Calculated properties

At the Boltzmann equation in PET-MAD, on a structure that the potential relaxed and DFT didn't level, rhombohedral perovskite lanthanum aluminium oxide (temperature: 300, grain: 20) shows a share of the lattice thermal conductivity that is tunnelling between modes at 300 K by the Boltzmann equation in a learned potential of 7.00 %, a share of the heat-carrying phonons' scattering that is by four-phonon collisions at 300 K by the Boltzmann equation in a learned potential of 7.0 %, a free path beyond which half of the heat is carried at 300 K by the Boltzmann equation in a learned potential of 5.1 nm, a lattice thermal conductivity along a at 300 K by the Boltzmann equation in a learned potential of 11.29 W/(m K), a lattice thermal conductivity along b at 300 K by the Boltzmann equation in a learned potential of 11.29 W/(m K) and a lattice thermal conductivity along c at 300 K by the Boltzmann equation in a learned potential of 12.92 W/(m K). Measurements on it find a thermal conductivity of 0.32 W/(cm K) (single crystal, substrate at superconducting YBCO bolometer operating temperature) and a thermal conductivity of 9 W/(m K) (295 K).
According to Boltzmann equation in PET-MAD, on a structure that the potential relaxed and DFT didn't, Hf1 O1 Se1 in #198 (temperature: 300) has a share of the lattice thermal conductivity that is tunnelling between modes at 300 K by the Boltzmann equation in a learned potential of 1.58 %, a share of the heat-carrying phonons' scattering that is by four-phonon collisions at 300 K by the Boltzmann equation in a learned potential of 3.3 %, a free path beyond which half of the heat is carried at 300 K by the Boltzmann equation in a learned potential of 43.7 nm, a lattice thermal conductivity along a at 300 K by the Boltzmann equation in a learned potential of 7.13 W/(m K), a lattice thermal conductivity along b at 300 K by the Boltzmann equation in a learned potential of 7.13 W/(m K) and a lattice thermal conductivity along c at 300 K by the Boltzmann equation in a learned potential of 7.13 W/(m K).
According to Boltzmann equation in PET-MAD, on a structure that the potential relaxed and DFT didn't, Cl4 Cs2 Mg1 in #139 (temperature: 300) has a share of the lattice thermal conductivity that is tunnelling between modes at 300 K by the Boltzmann equation in a learned potential of 12.99 %, a share of the heat-carrying phonons' scattering that is by four-phonon collisions at 300 K by the Boltzmann equation in a learned potential of 13.6 %, a free path beyond which half of the heat is carried at 300 K by the Boltzmann equation in a learned potential of 9.0 nm, a lattice thermal conductivity along a at 300 K by the Boltzmann equation in a learned potential of 1.29 W/(m K), a lattice thermal conductivity along b at 300 K by the Boltzmann equation in a learned potential of 1.29 W/(m K) and a lattice thermal conductivity along c at 300 K by the Boltzmann equation in a learned potential of 0.65 W/(m K).
According to Boltzmann equation in PET-MAD, on a structure that the potential relaxed and DFT didn't, Cu2 Te4 Ti1 Zn1 in #111 (temperature: 300) has a share of the lattice thermal conductivity that is tunnelling between modes at 300 K by the Boltzmann equation in a learned potential of 2.00 %, a share of the heat-carrying phonons' scattering that is by four-phonon collisions at 300 K by the Boltzmann equation in a learned potential of 23.7 %, a free path beyond which half of the heat is carried at 300 K by the Boltzmann equation in a learned potential of 70.2 nm, a lattice thermal conductivity along a at 300 K by the Boltzmann equation in a learned potential of 3.79 W/(m K), a lattice thermal conductivity along b at 300 K by the Boltzmann equation in a learned potential of 3.79 W/(m K) and a lattice thermal conductivity along c at 300 K by the Boltzmann equation in a learned potential of 0.81 W/(m K).
According to Boltzmann equation in PET-MAD, on a structure that the potential relaxed and DFT didn't, AgP2 in P21/c (temperature: 300) has a share of the lattice thermal conductivity that is tunnelling between modes at 300 K by the Boltzmann equation in a learned potential of 26.00 %, a share of the heat-carrying phonons' scattering that is by four-phonon collisions at 300 K by the Boltzmann equation in a learned potential of 15.0 %, a free path beyond which half of the heat is carried at 300 K by the Boltzmann equation in a learned potential of 3.5 nm, a lattice thermal conductivity along a at 300 K by the Boltzmann equation in a learned potential of 0.45 W/(m K), a lattice thermal conductivity along b at 300 K by the Boltzmann equation in a learned potential of 0.69 W/(m K) and a lattice thermal conductivity along c at 300 K by the Boltzmann equation in a learned potential of 1.00 W/(m K).
According to Boltzmann equation in PET-MAD, on a structure that the potential relaxed and DFT didn't, BN (boron nitride) in #216 (temperature: 300) has a share of the lattice thermal conductivity that is tunnelling between modes at 300 K by the Boltzmann equation in a learned potential of 0.28 %, a share of the heat-carrying phonons' scattering that is by four-phonon collisions at 300 K by the Boltzmann equation in a learned potential of 0.80 %, a free path beyond which half of the heat is carried at 300 K by the Boltzmann equation in a learned potential of 275.2 nm, a lattice thermal conductivity along a at 300 K by the Boltzmann equation in a learned potential of 845.27 W/(m K), a lattice thermal conductivity along b at 300 K by the Boltzmann equation in a learned potential of 845.27 W/(m K) and a lattice thermal conductivity along c at 300 K by the Boltzmann equation in a learned potential of 845.27 W/(m K). Experimentally, it has a thermal conductivity of 760 W/(m K) (cubic, 300 K) and a thermal conductivity of 6 W/(cm K), or 600 W/(m K) (cubic, polycrystal).
According to Boltzmann equation in PET-MAD, on a structure that the potential relaxed and DFT didn't, Cu1 Ge5 Ni4 Sc1 Ti4 in #82 (temperature: 300) has a share of the lattice thermal conductivity that is tunnelling between modes at 300 K by the Boltzmann equation in a learned potential of 1.98 %, a share of the heat-carrying phonons' scattering that is by four-phonon collisions at 300 K by the Boltzmann equation in a learned potential of 2.9 %, a free path beyond which half of the heat is carried at 300 K by the Boltzmann equation in a learned potential of 52.1 nm, a lattice thermal conductivity along a at 300 K by the Boltzmann equation in a learned potential of 13.94 W/(m K), a lattice thermal conductivity along b at 300 K by the Boltzmann equation in a learned potential of 13.94 W/(m K) and a lattice thermal conductivity along c at 300 K by the Boltzmann equation in a learned potential of 14.92 W/(m K).
At the Boltzmann equation in PET-MAD, on a structure that the potential relaxed and DFT didn't level, Hf1 Se4 Sn1 in #91 (temperature: 300) shows a share of the lattice thermal conductivity that is tunnelling between modes at 300 K by the Boltzmann equation in a learned potential of 8.00 %, a share of the heat-carrying phonons' scattering that is by four-phonon collisions at 300 K by the Boltzmann equation in a learned potential of 6.0 %, a free path beyond which half of the heat is carried at 300 K by the Boltzmann equation in a learned potential of 95.1 nm, a lattice thermal conductivity along a at 300 K by the Boltzmann equation in a learned potential of 2.06 W/(m K), a lattice thermal conductivity along b at 300 K by the Boltzmann equation in a learned potential of 2.06 W/(m K) and a lattice thermal conductivity along c at 300 K by the Boltzmann equation in a learned potential of 2.77 W/(m K).
At the Boltzmann equation in PET-MAD, on a structure that the potential relaxed and DFT didn't level, Ba3 Ga1 N3 in #176 (temperature: 300) shows a share of the lattice thermal conductivity that is tunnelling between modes at 300 K by the Boltzmann equation in a learned potential of 8.65 %, a share of the heat-carrying phonons' scattering that is by four-phonon collisions at 300 K by the Boltzmann equation in a learned potential of 8.0 %, a free path beyond which half of the heat is carried at 300 K by the Boltzmann equation in a learned potential of 24.6 nm, a lattice thermal conductivity along a at 300 K by the Boltzmann equation in a learned potential of 1.78 W/(m K), a lattice thermal conductivity along b at 300 K by the Boltzmann equation in a learned potential of 1.78 W/(m K) and a lattice thermal conductivity along c at 300 K by the Boltzmann equation in a learned potential of 3.22 W/(m K).
At the Boltzmann equation in PET-MAD, on a structure that the potential relaxed and DFT didn't level, 3C-aluminium nitride (temperature: 300, grain: 20) shows a share of the lattice thermal conductivity that is tunnelling between modes at 300 K by the Boltzmann equation in a learned potential of 0.64 %, a share of the heat-carrying phonons' scattering that is by four-phonon collisions at 300 K by the Boltzmann equation in a learned potential of 2.4 %, a free path beyond which half of the heat is carried at 300 K by the Boltzmann equation in a learned potential of 151.5 nm, a lattice thermal conductivity along a at 300 K by the Boltzmann equation in a learned potential of 289.11 W/(m K), a lattice thermal conductivity along b at 300 K by the Boltzmann equation in a learned potential of 289.11 W/(m K) and a lattice thermal conductivity along c at 300 K by the Boltzmann equation in a learned potential of 289.11 W/(m K). In the lab, AlN (P63mc) shows a thermal conductivity of 2.5 W/(cm K) (single crystal, 300 K, grown by sublimation). In the lab, AlN (hexagonal, P63mc) shows a thermal conductivity of 285 W/(m K).
At the Boltzmann equation in PET-MAD, on a structure that the potential relaxed and DFT didn't level, As4 Ge1 Mg3 Se1 Sn1 in #44 (temperature: 300) shows a share of the lattice thermal conductivity that is tunnelling between modes at 300 K by the Boltzmann equation in a learned potential of 0.65 %, a share of the heat-carrying phonons' scattering that is by four-phonon collisions at 300 K by the Boltzmann equation in a learned potential of 11.0 %, a free path beyond which half of the heat is carried at 300 K by the Boltzmann equation in a learned potential of 85.7 nm, a lattice thermal conductivity along a at 300 K by the Boltzmann equation in a learned potential of 16.42 W/(m K), a lattice thermal conductivity along b at 300 K by the Boltzmann equation in a learned potential of 16.78 W/(m K) and a lattice thermal conductivity along c at 300 K by the Boltzmann equation in a learned potential of 8.18 W/(m K).
At the Boltzmann equation in PET-MAD, on a structure that the potential relaxed and DFT didn't level, Cd1 Hg1 P4 Sn2 in #82 (temperature: 300) shows a share of the lattice thermal conductivity that is tunnelling between modes at 300 K by the Boltzmann equation in a learned potential of 0.95 %, a share of the heat-carrying phonons' scattering that is by four-phonon collisions at 300 K by the Boltzmann equation in a learned potential of 19.5 %, a free path beyond which half of the heat is carried at 300 K by the Boltzmann equation in a learned potential of 145.3 nm, a lattice thermal conductivity along a at 300 K by the Boltzmann equation in a learned potential of 5.92 W/(m K), a lattice thermal conductivity along b at 300 K by the Boltzmann equation in a learned potential of 5.92 W/(m K) and a lattice thermal conductivity along c at 300 K by the Boltzmann equation in a learned potential of 5.65 W/(m K).
According to Boltzmann equation in PET-MAD, on a structure that the potential relaxed and DFT didn't, Mg3 Nb6 O11 in #164 (temperature: 300, grain: 50) has a share of the lattice thermal conductivity that is tunnelling between modes at 300 K by the Boltzmann equation in a learned potential of 2.17 %, a share of the heat-carrying phonons' scattering that is by four-phonon collisions at 300 K by the Boltzmann equation in a learned potential of 3.0 %, a free path beyond which half of the heat is carried at 300 K by the Boltzmann equation in a learned potential of 74.9 nm, a lattice thermal conductivity along a at 300 K by the Boltzmann equation in a learned potential of 12.85 W/(m K), a lattice thermal conductivity along b at 300 K by the Boltzmann equation in a learned potential of 12.85 W/(m K) and a lattice thermal conductivity along c at 300 K by the Boltzmann equation in a learned potential of 11.30 W/(m K).
According to Boltzmann equation in PET-MAD, on a structure that the potential relaxed and DFT didn't, Al1 Ge1 O3 in #162 (temperature: 300) has a share of the lattice thermal conductivity that is tunnelling between modes at 300 K by the Boltzmann equation in a learned potential of 1.25 %, a share of the heat-carrying phonons' scattering that is by four-phonon collisions at 300 K by the Boltzmann equation in a learned potential of 2.0 %, a free path beyond which half of the heat is carried at 300 K by the Boltzmann equation in a learned potential of 140.8 nm, a lattice thermal conductivity along a at 300 K by the Boltzmann equation in a learned potential of 40.49 W/(m K), a lattice thermal conductivity along b at 300 K by the Boltzmann equation in a learned potential of 40.49 W/(m K) and a lattice thermal conductivity along c at 300 K by the Boltzmann equation in a learned potential of 25.04 W/(m K).
At the Boltzmann equation in PET-OMat, on a structure that the potential relaxed and DFT didn't level, Ba4Ni3O9 in P321 (temperature: 300) shows a share of the lattice thermal conductivity that is tunnelling between modes at 300 K by the Boltzmann equation in a learned potential of 37.82 %, a share of the heat-carrying phonons' scattering that is by four-phonon collisions at 300 K by the Boltzmann equation in a learned potential of 6.8 %, a free path beyond which half of the heat is carried at 300 K by the Boltzmann equation in a learned potential of 14.1 nm, a lattice thermal conductivity along a at 300 K by the Boltzmann equation in a learned potential of 0.94 W/(m K), a lattice thermal conductivity along b at 300 K by the Boltzmann equation in a learned potential of 0.94 W/(m K) and a lattice thermal conductivity along c at 300 K by the Boltzmann equation in a learned potential of 1.64 W/(m K).
At the Boltzmann equation in PET-MAD, on a structure that the potential relaxed and DFT didn't level, Cs1 Cu1 O1 in #63 (temperature: 300) shows a share of the lattice thermal conductivity that is tunnelling between modes at 300 K by the Boltzmann equation in a learned potential of 9.45 %, a share of the heat-carrying phonons' scattering that is by four-phonon collisions at 300 K by the Boltzmann equation in a learned potential of 19.1 %, a free path beyond which half of the heat is carried at 300 K by the Boltzmann equation in a learned potential of 3.6 nm, a lattice thermal conductivity along a at 300 K by the Boltzmann equation in a learned potential of 0.87 W/(m K), a lattice thermal conductivity along b at 300 K by the Boltzmann equation in a learned potential of 0.60 W/(m K) and a lattice thermal conductivity along c at 300 K by the Boltzmann equation in a learned potential of 2.15 W/(m K).
According to Boltzmann equation in PET-MAD, on a structure that the potential relaxed and DFT didn't, Ge1 Hf1 O8 Zr2 in #82 (temperature: 300) has a share of the lattice thermal conductivity that is tunnelling between modes at 300 K by the Boltzmann equation in a learned potential of 14.71 %, a share of the heat-carrying phonons' scattering that is by four-phonon collisions at 300 K by the Boltzmann equation in a learned potential of 7.7 %, a free path beyond which half of the heat is carried at 300 K by the Boltzmann equation in a learned potential of 5.7 nm, a lattice thermal conductivity along a at 300 K by the Boltzmann equation in a learned potential of 3.71 W/(m K), a lattice thermal conductivity along b at 300 K by the Boltzmann equation in a learned potential of 3.71 W/(m K) and a lattice thermal conductivity along c at 300 K by the Boltzmann equation in a learned potential of 2.21 W/(m K).
According to Boltzmann equation in PET-MAD, on a structure that the potential relaxed and DFT didn't, Ba4HfW2O12 in R-3m (temperature: 300) has a share of the lattice thermal conductivity that is tunnelling between modes at 300 K by the Boltzmann equation in a learned potential of 11.90 %, a share of the heat-carrying phonons' scattering that is by four-phonon collisions at 300 K by the Boltzmann equation in a learned potential of 7.2 %, a free path beyond which half of the heat is carried at 300 K by the Boltzmann equation in a learned potential of 13.0 nm, a lattice thermal conductivity along a at 300 K by the Boltzmann equation in a learned potential of 3.94 W/(m K), a lattice thermal conductivity along b at 300 K by the Boltzmann equation in a learned potential of 3.94 W/(m K) and a lattice thermal conductivity along c at 300 K by the Boltzmann equation in a learned potential of 2.46 W/(m K).
At the Boltzmann equation in PET-MAD, on a structure that the potential relaxed and DFT didn't level, 2H-copper indium oxide in #194 (temperature: 300, grain: 50) shows a share of the lattice thermal conductivity that is tunnelling between modes at 300 K by the Boltzmann equation in a learned potential of 0.91 %, a share of the heat-carrying phonons' scattering that is by four-phonon collisions at 300 K by the Boltzmann equation in a learned potential of 8.3 %, a free path beyond which half of the heat is carried at 300 K by the Boltzmann equation in a learned potential of 88.6 nm, a lattice thermal conductivity along a at 300 K by the Boltzmann equation in a learned potential of 15.39 W/(m K), a lattice thermal conductivity along b at 300 K by the Boltzmann equation in a learned potential of 15.39 W/(m K) and a lattice thermal conductivity along c at 300 K by the Boltzmann equation in a learned potential of 26.38 W/(m K).
According to Boltzmann equation in PET-MAD, on a structure that the potential relaxed and DFT didn't, orthorhombic zinc tin nitride in #33 (temperature: 300) has a share of the lattice thermal conductivity that is tunnelling between modes at 300 K by the Boltzmann equation in a learned potential of 0.56 %, a share of the heat-carrying phonons' scattering that is by four-phonon collisions at 300 K by the Boltzmann equation in a learned potential of 4.8 %, a free path beyond which half of the heat is carried at 300 K by the Boltzmann equation in a learned potential of 240.8 nm, a lattice thermal conductivity along a at 300 K by the Boltzmann equation in a learned potential of 46.97 W/(m K), a lattice thermal conductivity along b at 300 K by the Boltzmann equation in a learned potential of 43.38 W/(m K) and a lattice thermal conductivity along c at 300 K by the Boltzmann equation in a learned potential of 48.36 W/(m K).
At the Boltzmann equation in PET-MAD, on a structure that the potential relaxed and DFT didn't level, CoGa3O6 in R-3 (temperature: 300) shows a share of the lattice thermal conductivity that is tunnelling between modes at 300 K by the Boltzmann equation in a learned potential of 7.48 %, a share of the heat-carrying phonons' scattering that is by four-phonon collisions at 300 K by the Boltzmann equation in a learned potential of 4.5 %, a free path beyond which half of the heat is carried at 300 K by the Boltzmann equation in a learned potential of 60.6 nm, a lattice thermal conductivity along a at 300 K by the Boltzmann equation in a learned potential of 10.58 W/(m K), a lattice thermal conductivity along b at 300 K by the Boltzmann equation in a learned potential of 10.58 W/(m K) and a lattice thermal conductivity along c at 300 K by the Boltzmann equation in a learned potential of 8.70 W/(m K).
According to Boltzmann equation in PET-MAD, on a structure that the potential relaxed and DFT didn't, Cs3 Cu4 Ge4 Se12 Tl1 in #103 (temperature: 300) has a share of the lattice thermal conductivity that is tunnelling between modes at 300 K by the Boltzmann equation in a learned potential of 60.01 %, a share of the heat-carrying phonons' scattering that is by four-phonon collisions at 300 K by the Boltzmann equation in a learned potential of 15.3 %, a free path beyond which half of the heat is carried at 300 K by the Boltzmann equation in a learned potential of 1.7 nm, a lattice thermal conductivity along a at 300 K by the Boltzmann equation in a learned potential of 0.19 W/(m K), a lattice thermal conductivity along b at 300 K by the Boltzmann equation in a learned potential of 0.19 W/(m K) and a lattice thermal conductivity along c at 300 K by the Boltzmann equation in a learned potential of 0.58 W/(m K).
According to Boltzmann equation in PET-MAD, on a structure that the potential relaxed and DFT didn't, CaO (burnt lime) in #194 (temperature: 300, grain: 20) has a share of the lattice thermal conductivity that is tunnelling between modes at 300 K by the Boltzmann equation in a learned potential of 0.42 %, a share of the heat-carrying phonons' scattering that is by four-phonon collisions at 300 K by the Boltzmann equation in a learned potential of 5.8 %, a free path beyond which half of the heat is carried at 300 K by the Boltzmann equation in a learned potential of 78.6 nm, a lattice thermal conductivity along a at 300 K by the Boltzmann equation in a learned potential of 33.26 W/(m K), a lattice thermal conductivity along b at 300 K by the Boltzmann equation in a learned potential of 33.26 W/(m K) and a lattice thermal conductivity along c at 300 K by the Boltzmann equation in a learned potential of 57.20 W/(m K). Measurements on CaO (Fm-3m) find a thermal conductivity of 14 W/(m K) (ceramic, pore-free) and a thermal conductivity of 13.9 W/(m K) (ceramic, pore-free).
At the Boltzmann equation in PET-MAD, on a structure that the potential relaxed and DFT didn't level, Li4CuAgSb2 in P-4m2 (temperature: 300) shows a share of the lattice thermal conductivity that is tunnelling between modes at 300 K by the Boltzmann equation in a learned potential of 9.92 %, a share of the heat-carrying phonons' scattering that is by four-phonon collisions at 300 K by the Boltzmann equation in a learned potential of 14.7 %, a free path beyond which half of the heat is carried at 300 K by the Boltzmann equation in a learned potential of 13.2 nm, a lattice thermal conductivity along a at 300 K by the Boltzmann equation in a learned potential of 2.04 W/(m K), a lattice thermal conductivity along b at 300 K by the Boltzmann equation in a learned potential of 2.04 W/(m K) and a lattice thermal conductivity along c at 300 K by the Boltzmann equation in a learned potential of 2.24 W/(m K).